formula  space group  case  theory  remark  calculated E_gap [eV]  experiment
ordered PtGe0.5Si0.5 (010) surface  P2_1/m  7.3 Å thick film  BLYP  -  0.00  -
ordered Hf0.5Zr0.5S2  P2_1/m  -  HSE06  -  1.70  -
rhombohedral Bi2Se3  R-3m  -  HSE06  -  0.58  band gap 0.27 eV (tetradymite, 298 K)
K4CdAsP  R3m  -  r2SCAN+D3(BJ)-ATM  -  1.11  -
In5AlN6  P31m  (10-10) surface, 5.2 Å film  PBEsol  -  0.32  -
GeSc2Te4  I-4m2  -  PBEsol  doubtful: the gap is so narrow that the bands may be crossed or inverted  0.11  -
rock-salt zinc oxide (001) surface  -  4.3 Å thick film  HSEsol  -  2.37  bulk ZnO (wurtzite, P63mc): band gap 3.35 eV (300 K, direct)
CaZn2P2 (calcium zinc phosphide)  P-3m1  (11-20) face, 4.0 Å thick film  HSE06  -  2.38  -
PtSi2C2Sn (010) surface  Imm2  8.1 Å thick film  PBE  -  0.00  -
AlBAs2 (11-20) surface  R3m  5.6 Å thick film  PBE  -  0.00  -
spinel MgIn2O4  Fd-3m  -  PBEsol  -  1.90  -
Mg3Sc intermetallic  -  film with its surfaces parallel to the (111) planes, ~8 Å thick, outermost Mg replaced by Pt  PBEsol  -  0.00  -
3R-molybdenum disulfide  -  two-dimensional (2D) nanosheet, 2 monolayers  HSE06@PBE  -  1.76  -
orthorhombic palladium disulfide  -  -  rVV10  -  0.00  band gap 0.7 eV
Al4Ga2NP2As3  Cm  -  HSE06  -  0.73  -
ordered Si0.5Ge0.5C  Cm  -  PBEsol  -  2.28  -